DFT results

Ba2MgAg7 (space group P-4m2) by SOGGA -> density of states within about 0.4 eV of the Fermi level 0.413 states/eV per atom
MnTa3 (space group No. 123), Zr_Ta center (13-fold site), site fraction 1/24 by HSE -> density of states within about 0.4 eV of the Fermi level 0.545 states/eV per atom
ZnPd14Sc (space group No. 123), neutral Va_Pd center (site 3 of 5), 32-atom host supercell by HSE -> density of states within about 0.4 eV of the Fermi level 0.732 states/eV per atom
ZrNbSn2Te8 (space group Pm) by LDA -> density of states within about 0.4 eV of the Fermi level 0.505 states/eV per atom
Zr4TiNbN6 (space group P3m1), O substituting for N (site 2 of 6), 1 in 24 by GGA-PBEsol (remark: doubtful: the cell isn't fully relaxed) -> density of states within about 0.4 eV of the Fermi level 0.375 states/eV per atom
Ga2ZnY (space group No. 123), neutral Va_Y center, 32-atom host supercell by r²SCAN -> density of states within about 0.4 eV of the Fermi level 0.361 states/eV per atom
Sn3Zn4AuSr2 (space group No. 21) by r²SCAN -> density of states within about 0.4 eV of the Fermi level 0.305 states/eV per atom
RuHfSi (space group No. 62) by BLYP -> density of states within about 0.4 eV of the Fermi level 0.460 states/eV per atom
Mo3TiS6Se2 (space group No. 25) by LDA -> density of states within about 0.4 eV of the Fermi level 0.371 states/eV per atom
Co2FeSi (space group Fm-3m) by rev-vdW-DF2 -> density of states within about 0.4 eV of the Fermi level 1.164 states/eV per atom, spin polarisation near the Fermi level -67.03 %, largest spin moment on one atom 2.665 μB [experimental value: ordered moment = 2.6 μB (L2_1 full Heusler, for Fe, 300 K, XMCD at L2)]
Au2Ti3Zr3 (space group No. 25), neutral Va_Zr center (site 2 of 2), 32-atom host supercell by GGA-PBEsol -> density of states within about 0.4 eV of the Fermi level 1.100 states/eV per atom
Rh5Mo3 (space group No. 38), Mn_Mo center (site 3 of 3), site fraction 1/12 by GGA-PBEsol -> density of states within about 0.4 eV of the Fermi level 0.812 states/eV per atom, spin polarisation near the Fermi level 1.16 %, net spin moment of the cell 1.764 μB, largest spin moment on one atom 2.502 μB